First-principles data

Q: What does DFT (LDA) give for YSc3InN5 (space group Cm) (+3.6% uniaxial strain along [010])?
A: The hole mass (harmonic mean over directions) is 0.548 m_e and the uniaxial stress, positive in tension is 11.78 GPa.

Task: estimate the DFT-PBEsol result for a 2D form of gallium selenide (+2% biaxial strain in its plane).
Answer: energy relative to the unstrained cell 6.294 meV/atom and mean in-plane stress, positive in tension 1.719 N/m

Task: estimate the PET-MAD-S 1.6 (machine-learned potential) result for Hf2Nb2VC5 (space group R3m) (at 3 GPa).
Answer: volume 11.1 Å³ per atom

Task: estimate the DFT-PBEsol result for Cs2HfTiBr6 (space group P-3m1).
Answer: lattice constant a 7.830 Å, lattice constant c 5.774 Å, density 5.263 g/cm³ and mean distance to the nearest neighbour 2.883 Å

Task: estimate the DFT-PBE result for SnSiN2O (space group Cc) (remark: doubtful).
Answer: hole mass (harmonic mean over directions) 2.131 m_e

Task: estimate the MACE-MPA-0 (machine-learned potential) result for ordered Cd0.2Zn0.8O (space group Cm).
Answer: bulk modulus 117 GPa

Task: estimate the PBE+rVV10L result for LaOBiS2 (space group P4/nmm) (+1.5% uniaxial strain along [110], other dimensions held) (remark: doubtful).
Answer: hole mass (harmonic mean over directions) 1.711 m_e

Task: estimate the MACE-MPA-0 (machine-learned potential) result for rock-salt titanium carbide (space group Fm-3m).
Answer: bulk modulus 275 GPa
Experiment gives it a bulk modulus of 240 GPa.

Task: estimate the AM05 result for Mg2CuZnO4 (space group P4mm) (on the lattice of Mg2CdZnO4).
Answer: net moment 0.00 μB per atom

Q: What does DFT-PBEsol give for TiRh (space group P-6m2)?
A: The density is 8.584 g/cm³, the mean distance to the nearest neighbour is 2.642 Å and the mean distance from the Rh site to its 12 nearest neighbours is 2.749 Å.
Measurements on TiRh (phase not stated) find a density of 8.31 g/cm³.

Q: What does DFT-PBEsol give for ZnZrO2Se (space group P4/mmm)?
A: The volume is 17.8 Å³ per atom.

Q: What does HSE06@PBE give for a 2D form of Tl4O3 (+2% biaxial strain in its plane)?
A: The theoretical band gap is 1.68 eV.

Task: estimate the DFT-PBEsol result for B4Al2P5As (space group Pmm2) (remark: without LO-TO splitting).
Answer: top optical phonon 725 cm⁻¹

Q: What does DFT-PBE give for Cd4HfSnO8 (space group P2/m) (+1% biaxial strain in the (010) plane)?
A: The hole mass (harmonic mean over directions) is 1.741 m_e, the energy relative to the unstrained cell is 1.822 meV/atom and the mean in-plane stress, positive in tension is 2.380 GPa.

Task: estimate the DFT-PBEsol result for wurtzite magnesium oxide (space group P63mc) (at 1.5 GPa).
Answer: theoretical smallest direct gap 3.337 eV
Experiment gives MgO (Fm-3m) at ambient pressure a band gap of 7.7 eV (approximate).

Q: What does DFT-PBE give for Lu3InS4 (space group Pm-3m)?
A: The density is 7.631 g/cm³, the mean distance to the nearest neighbour is 2.754 Å, the lattice constant a is 5.508 Å and the mean distance from the In site to its 6 nearest neighbours is 2.754 Å.

Task: estimate the PET-OMat-S (machine-learned potential) result for Zr3Sn3N8 (space group R-3m).
Answer: lowest optical phonon at the zone centre (negative if imaginary) 83.77 cm⁻¹

Task: estimate the PBE+D3 result for bütschliite K2CaC2O6 (-1.5% biaxial strain in the (0001) plane).
Answer: volume 13.9 Å³ per atom
Experimentally, unstrained K2CaC2O6 (R-3m) has a volume of 13.76 Å³/atom (diffraction).

Q: What does PBE+U give for EuPt2B (space group P6222)?
A: The net moment is 1.76 μB per atom.

Task: estimate the GW (G0W0 from PBEsol) result for NaNbS2 (space group P63/mmc) (+3% biaxial strain in the (10-10) plane).
Answer: theoretical band gap 0.80 eV

Q: What does r²SCAN+rVV10 give for AlB3N2P2 (space group P-6m2)?
A: The hole mass (harmonic mean over directions) is 0.220 m_e.

Task: estimate the PET-OMAD-S+D3(BJ) (machine-learned potential) result for ordered In0.5Ga0.5Se (space group P-3m1) (-2.4% biaxial strain in the (0001) plane).
Answer: energy relative to the unstrained cell 9.543 meV/atom and mean in-plane stress, positive in tension -2.648 GPa

Q: What does Vashishta (force field) give for 4H-silicon carbide (-1.5% biaxial strain in the (0001) plane)?
A: The energy relative to the unstrained cell is 6.851 meV/atom and the mean in-plane stress, positive in tension is -7.325 GPa.

Q: What does revPBE give for InSn3 (space group Fm-3m) (remark: doubtful: it includes the strain energy of another functional's geometry)?
A: The energy of formation is 0.11 eV per atom.